DFT results

MgVPCl (space group P4/mmm), -2.25% biaxial strain in the (001) plane
functional: PBE
remark: doubtful: differences from other cells or methods may come from unequal k-meshes, smearings or other settings
maximum spin magnetic moment on a single atom: 2.372 Bohr magnetons

Cu2V2O6Te (space group C2/m)
functional: r2SCAN
maximum spin magnetic moment on a single atom: 1.930 Bohr magnetons

rhombohedral Mn2CoWO6 (space group R3)
functional: PBE+U
maximum spin magnetic moment on a single atom: 4.600 Bohr magnetons

Rb$_{2}$MnV$_{2}$O$_{7}$ (space group P$\bar{4}$2$_{1}$m)
functional: r2SCAN
maximum spin magnetic moment on a single atom: 4.430 Bohr magnetons

MgCoO2 (space group P3m1)
functional: revPBE
remark: not the ground state
maximum spin magnetic moment on a single atom: 2.368 Bohr magnetons

CsMnCl$_{3}$ (space group R$\bar{3}$m), -3% uniaxial strain along [1-100]
functional: PBE
remark: not the ground state
maximum spin magnetic moment on a single atom: 4.821 Bohr magnetons

LuGdO$_{3}$ (space group P3m1), on the lattice of LaGdO3
functional: r2SCAN
maximum spin magnetic moment on a single atom: 6.754 Bohr magnetons

RbKMn$_{4}$As$_{4}$ (space group Cmmm)
functional: PBE
maximum spin magnetic moment on a single atom: 3.080 Bohr magnetons

HgVF$_{6}$ (space group P4$_{2}$/mcm)
functional: r2SCAN
maximum spin magnetic moment on a single atom: 0.960 Bohr magnetons

EuNi10P2 (space group P4/nmm)
functional: PBE+U
maximum spin magnetic moment on a single atom: 6.640 Bohr magnetons

Ca$_{4}$Cr$_{6}$ReO$_{16}$ (space group C2)
functional: PBE+U
maximum spin magnetic moment on a single atom: 3.640 Bohr magnetons

spinel CoRh$_{2}$O$_{4}$, +2% biaxial strain in the (001) plane
functional: r2SCAN
maximum spin magnetic moment on a single atom: 2.569 Bohr magnetons
⟨σ$_{∥}$⟩ (tension positive): 4.792 GPa
experiment: unstrained CoRh2O4 (cubic spinel, Fd-3m): ordered moment 3.11 μB (for Co, 4 K, neutron powder diffraction)

RbNiF3 (space group Pm-3m)
functional: PBEsol
maximum spin magnetic moment on a single atom: 1.518 Bohr magnetons

MnZnS2 (space group Cm)
functional: r²SCAN+rVV10
maximum spin magnetic moment on a single atom: 4.084 Bohr magnetons

NaTl$_{2}$CrF$_{6}$ (space group Fm$\bar{3}$m)
functional: r2SCAN
maximum spin magnetic moment on a single atom: 2.860 Bohr magnetons

Mn$_{2}$Se$_{3}$O$_{9}$ (space group P6$_{3}$/m)
functional: PBE+U
maximum spin magnetic moment on a single atom: 4.160 Bohr magnetons

Y$_{3}$NiAlS$_{7}$ (space group P6$_{3}$), spins alternating (0001) planes
functional: LDA
maximum spin magnetic moment on a single atom: 1.014 Bohr magnetons

Zr$_{3}$Fe$_{3}$Ge$_{2}$Si$_{10}$ (space group P2)
functional: PBE
maximum spin magnetic moment on a single atom: 1.220 Bohr magnetons

CuCr$_{4}$VS$_{8}$ (space group F$\bar{4}$3m), +1.5% biaxial strain in the (001) plane
functional: PBE
remark: not the ground state
maximum spin magnetic moment on a single atom: 2.851 Bohr magnetons
strain energy: 2.996 meV per atom
⟨σ$_{∥}$⟩ (tension positive): 1.893 GPa

Cs$_{3}$CuF$_{5}$ (space group P4/mbm)
functional: r2SCAN
maximum spin magnetic moment on a single atom: 0.707 Bohr magnetons

BaLaV$_{2}$O$_{6}$ (space group P4/mmm)
functional: PBE+U
maximum spin magnetic moment on a single atom: 1.440 Bohr magnetons

ilmenite-type MnSnO$_{3}$, -1.5% biaxial strain in the (0001) plane
functional: mBJ
maximum spin magnetic moment on a single atom: 4.605 Bohr magnetons

Na$_{2}$CoCrF$_{7}$ (space group C2/m)
functional: r2SCAN
maximum spin magnetic moment on a single atom: 2.900 Bohr magnetons

CuNiO4, sheet, +2% biaxial strain in its plane
functional: PBE+U
maximum spin magnetic moment on a single atom: 0.507 Bohr magnetons